Within PBE, ordered Hf$_{0.75}$Ti$_{0.25}$O$_2$ in No. 38 is found to have a volume per atom of 11.0 Å^3/atom.

Within r2SCAN+D3(BJ)-ATM, Nb2 S8 Sn1 Ti1 in No. 156 is found to have a volume per atom of 20.4 Å^3/atom.

Within BLYP, Hf1 O4 Sn1 in No. 109 (at p = 15 GPa) is found to have a hole effective mass (harmonic mean over directions) of 1.777 mₑ.

Within PET-OMat-S (machine-learned potential), C7 Ta5 W2 in No. 166 is found to have a G$_{Hill}$ of 167.6 GPa, a Hill Young's modulus E$_H$ of 428.7 GPa, an elastic tensor component C$_{11}$ of 539.5 GPa, an elastic tensor component C$_{12}$ of 202.6 GPa, an elastic tensor component C$_{13}$ of 227.4 GPa and an elastic tensor component C$_{33}$ of 513.6 GPa.

ordered Hf$_{0.25}$Zr$_{0.75}$Se$_2$ in No. 166 was studied in PBEsol, where its enthalpy of formation equals -1.08 eV/atom.

CaCuO2 in P4/mmm was studied in PBE, where its DOS at the Fermi level equals 0.176 states/eV per atom and its mean Fermi velocity ⟨v$_F$⟩ equals 6.711 10⁵ m/s.

Within r²SCAN, B3 C3 Ce1 in No. 160 ((0001) plane strained biaxially by -1.5%) (remark: doubtful: the cells may be in different spin or electronic states, so their differences needn't come from the stated change) is found to have a DOS within ~0.2 eV of E$_F$ of 0.444 states/eV per atom.

Ca2 Fe1 La1 O6 in No. 148 was studied in PET-OMat-S (machine-learned potential), where its lowest ω$_{opt}$(Γ) (< 0 if imaginary) equals 144.9 cm^-1.

Within PBEsol, ordered Ge$_{1.5}$Si$_{1.5}$N$_4$ in No. 174 ((0001) plane strained biaxially by -2.25%) is found to have a conduction-band effective mass of 0.39 mₑ.

Experiment gives O2 Si1 (P42/mnm) an optical gap of 8.75 eV (single crystal, 290 K, optical absorption threshold). Within PBEsol, O2 Si1 in No. 141 is found to have a theoretical direct gap E$_g$,dir of 6.811 eV.

Within PW91, Pb5C4Ge in R3m (at 1.5 GPa) is found to have a DOS within ~0.2 eV of E$_F$ of 0.191 states/eV per atom.

ordered In$_{0.5}$Ga$_{0.5}$P in No. 156 was studied in PBEsol, where its lattice constant a equals 3.988 Å, its c-axis length equals 13.20 Å, its volumetric mass density equals 4.503 g/cc, its ⟨d$_{NN}$⟩ equals 2.420 Å, its distance from phosphorus to the closest atom in its first coordination shell equals 2.357 Å and its maximum first-shell P–neighbour separation r$_{max}$ equals 2.547 Å.

Within HSE06@PBE, Hf1 In2 O7 Si1 in No. 8 is found to have a theoretical direct gap E$_g$,dir of 4.401 eV.

Within PBE, Al1 Ga2 In2 Sb5 in No. 44 ((001) plane strained biaxially by -3%) is found to have a theoretical energy band gap of 0.00 eV.

Within PBE+D3, ordered Ga$_{0.25}$Al$_{0.75}$N in No. 215 is found to have a hole effective mass (harmonic mean over directions) of 0.634 mₑ.

Cd1 In1 in No. 221 was studied in PBE, where its DOS at the Fermi level equals 0.473 states/eV per atom, its mean Fermi velocity ⟨v$_F$⟩ equals 13.38 10⁵ m/s and its total energy with respect to the Cmmm structure equals 21.94 meV atom⁻¹.

In the lab, unstrained Bi1 Pd1 (Cmc21) shows a volume of 20.90 Å³/atom (diffraction). Bi1 Pd1 in No. 36 ((100) plane strained biaxially by -1.6%) was studied in PBEsol, where its volume per atom equals 20.7 Å^3/atom.

As1 Bi1 O4 Y4 in No. 12 was studied in MS2, where its volume per atom equals 19.0 Å^3/atom.

O5 Sb2 Zn2 in No. 164 (keeping the Cd$_2$Sb$_2$O$_5$ lattice) was studied in LDA (remark: doubtful), where its DOS within ~0.2 eV of E$_F$ equals 0.052 states/eV per atom.

A nanosheet of Ge1 S2 Sb2 Te2 was studied in LDA, where its lowest ω$_{opt}$(Γ) (< 0 if imaginary) equals 43.66 cm^-1.

Within PBE, Ge4 Ni1 Pd2 Pt1 in No. 6 ((001) plane strained biaxially by -0.5%) is found to have a lattice constant a of 5.665 Å, a cell length b of 3.613 Å, a c-axis length of 6.216 Å, a volumetric mass density of 9.884 g/cc, a ⟨d$_{NN}$⟩ of 2.465 Å and a distance from palladium to the closest atom in its first coordination shell of 2.437 Å.

Cu1 S6 Sr2 W1 in No. 225 was studied in vdW-DF2, where its theoretical energy band gap equals 0.00 eV.

La1 O6 Y3 in No. 6 was studied in r²SCAN (remark: doubtful: it includes the strain energy of another functional's geometry), where its enthalpy of formation equals -3.78 eV/atom.

Li3 Ni3 O8 V1 in No. 166 was studied in PBE+U, where its volume per atom equals 9.6 Å^3/atom.

Within PET-OMat-S (machine-learned potential), Co2 Cu2 Ni3 in No. 8 is found to have an enthalpy of formation of 0.05 eV/atom.

Within PBEsol, Ni1 Sb1 Sc1 in No. 216 (keeping the HoNiSb lattice) is found to have a net magnetization of 0.00 μB/atom.

Within PBE, Al2 Ga1 Lu1 O6 in No. 146 is found to have a static k value of 14.7.

Within LDA, TiNiAl in Amm2 is found to have a net magnetization of 0.10 μB/atom.

Within PBEsol, BaSnZr2O6 in Pmm2 (+1% biaxial strain in the (001) plane, other dimensions held) (remark: doubtful) is found to have a hole effective mass (harmonic mean over directions) of 2.307 mₑ.

Within PBEsol, W3Re in Immm (-1.6% uniaxial strain along [010]) is found to have a DOS within ~0.2 eV of E$_F$ of 0.630 states/eV per atom, a mean Fermi velocity ⟨v$_F$⟩ of 6.330 10⁵ m/s, an E$_{strained}$ − E$_{unstrained}$ of 5.170 meV atom⁻¹ and a uniaxial stress (tension positive) of -6.509 GPa.

Within HSE06, Al1 As1 Ga4 P1 Sb3 in No. 1 (remark: doubtful: it includes the strain energy of another functional's geometry) is found to have an energy relative to the P1 ordering with 80% unlike pairs of 3.547 meV atom⁻¹.

Within LDA, O6 Pb1 Ru2 Sn1 in No. 123 (at p = 2 GPa) is found to have a lattice constant a of 3.880 Å, a c-axis length of 7.708 Å, a volumetric mass density of 8.931 g/cc, a ⟨d$_{NN}$⟩ of 2.090 Å, a distance from lead to the closest atom in its first coordination shell of 2.743 Å and a maximum first-shell Pb–neighbour separation r$_{max}$ of 2.781 Å.